Calculations on trigonal Ga3NP2 (P3m1) with DFT (PBEsol) yield a V/N of 17.1 Å3/atom.

Calculations on tetragonal AgHf3Mn2 (P4/mmm) (at a pressure of 15 GPa) with OFR2 yield a V/N of 15.3 Å3/atom.

Calculations on monoclinic Cs2O7U2 (C2/m) (ε_biax = +1.5% in the (001) plane) with r²SCAN+D3(BJ) yield a V/N of 19.9 Å3/atom.

Calculations on monoclinic ordered Mo0.5W2.5Ta (Pm) with HSE03 yield a V/N of 16.2 Å3/atom.

With PET-OMat-S (machine-learned potential), we obtain for GaAl2BAs4 (Imm2) a V/N of 21.2 Å3/atom.

Calculations on cubic perovskite O3SrTi (ε_biax = +1.2% in the (111) plane) with DFT (PBEsol) yield a V/N of 12.0 Å3/atom. Measurements on unstrained O3SrTi (Pm-3m) find a volume of 11.85 Å³/atom (diffraction).

Calculations on beta-BW (Cmcm) (uniaxial strain ε = +1.6% along [010]) with DFT (PBEsol) yield a V/N of 10.3 Å3/atom. In the lab, unstrained BW (I41/amd) shows a volume of 10.27 Å³/atom (diffraction).

Calculations on β-oxygen (O) with rVV10 yield a V/N of 17.7 Å3/atom.

Calculations on Pt4CoAl5 (P4/mmm) with r2SCAN meta-GGA yield a V/N of 13.9 Å3/atom.

With PET-OMat-S (machine-learned potential), we obtain for orthorhombic CdPbSe4Sn2 (Cmmm) a V/N of 27.3 Å3/atom.

Calculations on tetragonal Ce2MoO6 (I-42m) with rMS-RPBEl yield a V/N of 16.2 Å3/atom.

With rSCAN, we obtain for tetragonal HfO6Pb2Ti (P4/mmm) a V/N of 13.0 Å3/atom.

Calculations on monoclinic Al2GaN6Sc3 (Cm) (uniaxial strain ε = +1.6% along [001]) with DFT (PBEsol) yield a V/N of 12.1 Å3/atom.

With r2SCAN meta-GGA, we obtain for Ru3Pd3Al5Sn (Cmm2) a V/N of 14.3 Å3/atom.

With r²SCAN+D3(BJ), we obtain for monoclinic HfTe8TiZr2 (P2/m) (at a pressure of 4 GPa) a V/N of 26.9 Å3/atom.

With r2SCAN meta-GGA, we obtain for rhombohedral Au3NbS3Se (R3m) a V/N of 26.2 Å3/atom.

Calculations on tetragonal AlBaCu2S4 (I-42m) with DFT (PBEsol) yield a V/N of 20.4 Å3/atom.

With r2SCAN meta-GGA, we obtain for cubic Mn3Pt (Pm-3m) (moments aligned ↑↑↓) (remark: doubtful) a V/N of 14.5 Å3/atom.

With SevenNet-l3i5+D3(BJ) (machine-learned potential), we obtain for monoclinic ordered SnS0.5Se1.5 (Cm) (Cm-ordered, unlike-pair fraction 50%) a V/N of 30.7 Å3/atom.

Calculations on rock-salt SeY (Fm-3m) (uniaxial strain ε = -0.8% along [001]) with SevenNet-l3i5 (machine-learned potential) yield a V/N of 24.1 Å3/atom. In experiments on unstrained SeY (Fm-3m), the volume is 23.19 Å³/atom (diffraction).

Calculations on trigonal AlCuO5Sc2 (P3m1) with rev-vdW-DF2 yield a V/N of 11.7 Å3/atom.

Calculations on rhombohedral Cl6InNa3 (R3) (at a pressure of 1 GPa) with DFT (PBEsol) yield a V/N of 23.8 Å3/atom.

With DFT (PBEsol), we obtain for monoclinic AgAu2Pd4 (C2/m) a V/N of 15.5 Å3/atom.

With r²SCAN+rVV10, we obtain for trigonal Sb4Se7Sn (P-3m1) a V/N of 27.1 Å3/atom.

Calculations on orthorhombic Al3Au3ScZr2 (Amm2) (ε_biax = +2% in the (001) plane) with MACE-MPA-0 (machine-learned potential) yield a V/N of 19.1 Å3/atom.

Calculations on MnBO3 (R-3c) with DFT-LDA yield a V/N of 8.5 Å3/atom.

Calculations on tetragonal O8TaTi2Zr (P422) with DFT (PBEsol) yield a V/N of 10.2 Å3/atom.

Calculations on rhombohedral C3H12AlN (R3m) (ε_biax = +3.6% in the (11-20) plane) with PET-OMat-S+D3(BJ) (machine-learned potential) yield a V/N of 9.8 Å3/atom.

With GAM, we obtain for triclinic Al12CoNi (P-1) (uniaxial strain ε = -1.2% along [001]) a V/N of 14.4 Å3/atom.

Calculations on cubic Cs2I6Ti (Fm-3m) with r2SCAN meta-GGA yield a V/N of 43.8 Å3/atom.

Calculations on zinc-blende GaSb (F-43m) with DFT (PBEsol) yield a V/N of 28.5 Å3/atom.

Calculations on rhombohedral CaCoGa4Ni2 (R-3m) with SevenNet-0 (machine-learned potential) yield a V/N of 15.6 Å3/atom.